Computed values

Q: What does PBEsol give for B2 CaCd (Pm-3m)?
A: The electron-phonon resistivity at 300 K is 11 μΩ·cm.

Task: estimate the r2SCAN result for La2SiI (P6_3/mmc, No. 194).
Answer: electron-phonon resistivity at 300 K 43 μΩ·cm

Task: estimate the r2SCAN result for YPd2Be2 (I4/mmm).
Answer: electron-phonon resistivity at 300 K 14 μΩ·cm

Q: What does PBEsol give for Hf2SnC MAX phase?
A: The electron-phonon resistivity at 300 K is 15 μΩ·cm.

Q: What does PBEsol give for LuRhIn5 (P4/mmm, No. 123)?
A: The electron-phonon resistivity at 300 K is 16 μΩ·cm.

Q: What does PBEsol give for HfBeSi (P6_3/mmc, No. 194)?
A: The electron-phonon resistivity at 300 K is 13 μΩ·cm.

Task: estimate the PBEsol result for Ta2WRu (P4/mmm, No. 123).
Answer: electron-phonon resistivity at 300 K 13 μΩ·cm

Task: estimate the PBEsol result for HfZrAu (I4mm, No. 107).
Answer: electron-phonon resistivity at 300 K 29 μΩ·cm

Task: estimate the PBEsol result for CaLaSi2H2 (Amm2, No. 38).
Answer: electron-phonon resistivity at 300 K 34 μΩ·cm

Task: estimate the r2SCAN result for L10 TiGa (P4/mmm, No. 123).
Answer: electron-phonon resistivity at 300 K 15 μΩ·cm

Q: What does r2SCAN give for LiCu2Si (Fm-3m, No. 225)?
A: The electron-phonon resistivity at 300 K is 5 μΩ·cm.

Task: estimate the r2SCAN result for Ta2ReOs (Fm-3m, No. 225).
Answer: electron-phonon resistivity at 300 K 42 μΩ·cm

Task: estimate the r2SCAN result for C49 HfGe2.
Answer: electron-phonon resistivity at 300 K 26 μΩ·cm
When it is measured, the resistivity is 170 μΩ cm (polycrystal, 293 K, four-probe).

Task: estimate the r2SCAN result for Th2AsS (P4/mmm, No. 123).
Answer: electron-phonon resistivity at 300 K 18 μΩ·cm

Q: What does r2SCAN give for TiVW4 (P4/mmm, No. 123)?
A: The electron-phonon resistivity at 300 K is 10 μΩ·cm.

Q: What does r2SCAN give for LuMgNiAl3 (Cmcm, No. 63)?
A: The electron-phonon resistivity at 300 K is 14 μΩ·cm.